1. MoHfTe4, two-dimensional crystal, +0.8% in-plane biaxial strain: PBEsol WF 5.2 eV
2. Cu4TlSe3 (P4/mmm, #123): PET-OMAD-S (machine-learned potential) atomic volume 19 Å³ per atom
3. alpha-quartz GeO2, under biaxial strain of +1.2% in the (0001) plane: LDA calculated lowest direct bandgap 3.324 eV; vs experiment: unstrained GeO2 (hexagonal, quartz type, P3121): band gap 6.6 eV
4. fcc Cu, under biaxial strain of +2% in the (001) plane: PBEsol ρ_calc 9.260 g/cm³, mean nearest-neighbour (NN) spacing 2.507 Å, shortest center-to-vertex distance in the Cu coordination polyhedron 2.507 Å, largest Cu–ligand distance in the first coordination shell 2.566 Å; vs experiment: unstrained Cu (Fm-3m): density 8.92 g/cm³ (annealed)
5. SnZrSr2O6 (I4/m, #87), under biaxial strain of -0.8% in the (100) plane: PBEsol atomic volume 13 Å³ per atom
6. TaAgO3 (R-3c, #167): LDA atomic volume 12 Å³ per atom; vs experiment: TaAgO3 (R3c): volume 12.10 Å³/atom (diffraction)
7. CdMg3F8 (P2/m, #10): PBE atomic volume 13 Å³ per atom
8. TaSi4C5 (R3m, #160): GFN1-xTB (tight binding) (remark: without LO-TO splitting) maximum zone-center phonon frequency (no LO-TO splitting) 814 cm-1
9. GeSi3O8 (C2, #5), under biaxial strain of -2% in the (001) plane: SevenNet-l3i5 (machine-learned potential) atomic volume 15 Å³ per atom
10. Ni3Cu3Sn2 (Amm2): PBE largest Sn–ligand distance in the first coordination shell 2.758 Å
11. ZrBr4 (P2/c), -3% biaxial strain in the (001) plane: rev-vdW-DF2 atomic volume 31 Å³ per atom
12. 15R-ZnS, +3.38% [1-100]/[0001] shear strain: PBE calculated bandgap energy 2.2 eV; vs experiment: unstrained ZnS (phase not stated): band gap 3.54 eV (bulk)
13. InCuO (Cmme), at 3 GPa: PBEsol ρ_calc 7.034 g/cm³, mean nearest-neighbour (NN) spacing 1.993 Å, shortest center-to-vertex distance in the In coordination polyhedron 2.292 Å, largest In–ligand distance in the first coordination shell 2.292 Å
14. AuAgCl2 (R3m): PBEsol atomic volume 23 Å³ per atom
15. WIrO5 (Amm2, #38): LDA ΔEf -1.8 eV atom⁻¹
16. ilmenite-type NiMnO3, uniaxial strain ∥ [1-100]: +3%: PW91 (remark: not the ground state; doubtful) directionally averaged hole effective mass (harmonic mean) 1.703 mₑ